Calculated properties

Formula & Space group & System & lab value & Theory & Remark & Result \\
\hline
AlAs$_3$Ga$_4$N$_2$ & #160 & biaxially strained by +0.5% in the (0001) plane & - & r2SCAN meta-GGA & - & DOS within ~0.2 eV of E$_F$ 0.091 states/eV per atom; E$_{strained}$ − E$_{unstrained}$ 0.517 meV/atom; average in-plane stress (tensile positive) 0.911 GPa \\
OY & #194 & - & - & optB86b-vdW & - & DOS within ~0.2 eV of E$_F$ 0.316 states/eV per atom \\
Mo$_4$TiZr & #216 & - & - & MS2 & - & DOS within ~0.2 eV of E$_F$ 0.558 states/eV per atom \\
AgAl4 & R-3m & on the lattice of CoAl4 & - & HISS & - & DOS within ~0.2 eV of E$_F$ 0.248 states/eV per atom \\
LiMg$_2$Y$_3$ & #123 & - & - & r2SCAN meta-GGA & - & DOS within ~0.2 eV of E$_F$ 1.146 states/eV per atom \\
LaZnN & P42/mmc & - & - & DFT (PBEsol) & - & DOS within ~0.2 eV of E$_F$ 0.583 states/eV per atom; VRH shear modulus G 50.97 GPa; E$_{VRH}$ 130.9 GPa; elastic stiffness constant C$_{11}$ 167.9 GPa; elastic stiffness constant C$_{12}$ 73.14 GPa; elastic stiffness constant C$_{13}$ 74.72 GPa \\
Cu3Au-type CdPt$_3$ & - & biaxially strained by +0.8% in the (001) plane & - & WC & - & DOS within ~0.2 eV of E$_F$ 0.929 states/eV per atom; Fermi velocity averaged over the Fermi surface 4.270 10⁵ m/s \\
ScMn2Si2 & I4/mmm & - & - & WC & - & DOS within ~0.2 eV of E$_F$ 0.570 states/eV per atom; spin polarisation near the Fermi level 13.18 %; largest on-site spin moment 1.730 μB \\
Ga$_2$In & #139 & - & - & HSEsol & - & DOS within ~0.2 eV of E$_F$ 0.304 states/eV per atom; Fermi velocity averaged over the Fermi surface 13.29 10⁵ m/s \\
Nb$_3$Ru & #225 & - & - & optB88-vdW & - & DOS within ~0.2 eV of E$_F$ 0.593 states/eV per atom; Fermi velocity averaged over the Fermi surface 5.254 10⁵ m/s \\
In$_6$LiZr & #123 & - & - & DFT (PBEsol) & - & DOS within ~0.2 eV of E$_F$ 0.395 states/eV per atom \\
InHgBi2As2 & Pm & - & - & DFT (PBEsol) & - & DOS within ~0.2 eV of E$_F$ 0.421 states/eV per atom; VRH shear modulus G 13.85 GPa; E$_{VRH}$ 37.86 GPa; polycrystalline Poisson's ratio ν (Hill average) 0.367; longitudinal acoustic velocity (polycrystalline average) 2.659 km/s; v$_t$ (polycrystal) 1.220 km/s \\
NbAl & Cm & - & - & r2SCAN meta-GGA & - & DOS within ~0.2 eV of E$_F$ 0.543 states/eV per atom; direction-averaged Drude plasma frequency 2.206 eV; orientationally averaged ρλ figure of merit 28.45 10⁻¹⁶ Ω m² \\
LaNiZr$_2$ & #123 & - & - & DFT (PBEsol) & - & DOS within ~0.2 eV of E$_F$ 1.175 states/eV per atom; Fermi velocity averaged over the Fermi surface 2.668 10⁵ m/s; VRH shear modulus G 29.65 GPa; E$_{VRH}$ 79.04 GPa; elastic stiffness constant C$_{11}$ 130.9 GPa; elastic stiffness constant C$_{12}$ 64.92 GPa \\
CoMn$_3$ & #194 & - & - & DFT (PBEsol) & - & DOS within ~0.2 eV of E$_F$ 1.136 states/eV per atom \\
SrAgCuGe2 & I-4m2 & - & - & r2SCAN meta-GGA & - & DOS within ~0.2 eV of E$_F$ 0.305 states/eV per atom \\
Fe$_2$MoNSc & #123 & - & - & DFT (PBEsol) & not the ground state & DOS within ~0.2 eV of E$_F$ 0.924 states/eV per atom; spin polarisation near the Fermi level -57.63 %; VRH shear modulus G 71.45 GPa; E$_{VRH}$ 191.0 GPa; elastic stiffness constant C$_{11}$ 279.3 GPa; elastic stiffness constant C$_{12}$ 145.1 GPa \\
HfNSc$_2$ & #71 & - & - & DFT (PBEsol) & - & DOS within ~0.2 eV of E$_F$ 0.812 states/eV per atom; Fermi velocity averaged over the Fermi surface 2.843 10⁵ m/s \\
CdSe$_2$Sn$_2$Te & #156 & - & - & DFT (PBEsol) & - & DOS within ~0.2 eV of E$_F$ 0.059 states/eV per atom \\
TiNiSi4 & P4/mmm & +1.6% biaxial strain in the (100) plane & - & DFT-LDA & - & DOS within ~0.2 eV of E$_F$ 0.366 states/eV per atom \\
MnFe2Ni & I4/mmm & - & - & r2SCAN meta-GGA & doubtful: it relaxed to a cell whose proportions differ from the given one's by over 8% & DOS within ~0.2 eV of E$_F$ 0.723 states/eV per atom; Fermi velocity averaged over the Fermi surface 3.796 10⁵ m/s; spin polarisation near the Fermi level -53.17 %; largest on-site spin moment 3.536 μB \\
Cu$_2$MnPt & #139 & +4.5% [110] uniaxial strain, lateral dimensions fixed & - & r2SCAN meta-GGA & - & DOS within ~0.2 eV of E$_F$ 0.343 states/eV per atom; Fermi velocity averaged over the Fermi surface 7.112 10⁵ m/s; spin polarisation near the Fermi level -25.03 %; largest on-site spin moment 4.142 μB; E$_{strained}$ − E$_{unstrained}$ 19.98 meV/atom; uniaxial tensile stress (negative in compression) 9.912 GPa \\
ZnAg3 & Pmmm & - & - & r2SCAN meta-GGA & - & DOS within ~0.2 eV of E$_F$ 0.265 states/eV per atom; Fermi velocity averaged over the Fermi surface 11.41 10⁵ m/s; direction-averaged Drude plasma frequency 9.029 eV; orientationally averaged ρλ figure of merit 8.553 10⁻¹⁶ Ω m² \\
HfN$_3$Sc$_2$ & #71 & - & - & HSE06 hybrid DFT & - & DOS within ~0.2 eV of E$_F$ 0.148 states/eV per atom; VRH shear modulus G 187.6 GPa; E$_{VRH}$ 446.3 GPa; polycrystalline Poisson's ratio ν (Hill average) 0.190; longitudinal acoustic velocity (polycrystalline average) 8.040 km/s; v$_t$ (polycrystal) 4.976 km/s \\
NiAs-type AsTi & - & under an applied pressure of 6 GPa & - & DFT-LDA & - & DOS within ~0.2 eV of E$_F$ 0.755 states/eV per atom; Fermi velocity averaged over the Fermi surface 3.219 10⁵ m/s \\
Al$_3$B$_2$N$_2$P$_3$ & #160 & - & - & r2SCAN meta-GGA & - & DOS within ~0.2 eV of E$_F$ 0.092 states/eV per atom \\
NaCl-type InP & - & uniaxial [111] strain of -1.5% & - & r²SCAN-L & - & DOS within ~0.2 eV of E$_F$ 0.533 states/eV per atom; Fermi velocity averaged over the Fermi surface 6.559 10⁵ m/s; E$_{strained}$ − E$_{unstrained}$ 1.430 meV/atom; uniaxial tensile stress (negative in compression) -1.401 GPa \\
Al$_2$AuNi & #156 & - & - & rSCAN & - & DOS within ~0.2 eV of E$_F$ 0.403 states/eV per atom; Fermi velocity averaged over the Fermi surface 6.300 10⁵ m/s \\
body-centered tetragonal In & - & uniaxial [001] strain of +1% & unstrained In (I4/mmm): plasma energy = 10.9 eV (unrestricted Drude plus two-Lorentz fit) & DFT (PBEsol) & - & DOS within ~0.2 eV of E$_F$ 0.426 states/eV per atom; Fermi velocity averaged over the Fermi surface 15.46 10⁵ m/s; direction-averaged Drude plasma frequency 10.51 eV; ħω_p,ab 10.39 eV; bare c-axis plasma frequency ω$_p$,c 10.73 eV; orientationally averaged ρλ figure of merit 7.306 10⁻¹⁶ Ω m² \\
Lu$_5$N$_4$ & #166 & lattice parameters set to Sc$_5$N$_4$ values & - & rVV10 & - & DOS within ~0.2 eV of E$_F$ 0.281 states/eV per atom \\
La3YO & Pm-3m & at 0.5 GPa & - & DFT (PBEsol) & - & DOS within ~0.2 eV of E$_F$ 0.835 states/eV per atom \\
B$_3$CMo$_6$ & #38 & biaxially strained by -1.5% in the (001) plane & - & DFT (PBEsol) & - & DOS within ~0.2 eV of E$_F$ 0.506 states/eV per atom; E$_{strained}$ − E$_{unstrained}$ 6.470 meV/atom; average in-plane stress (tensile positive) -6.275 GPa \\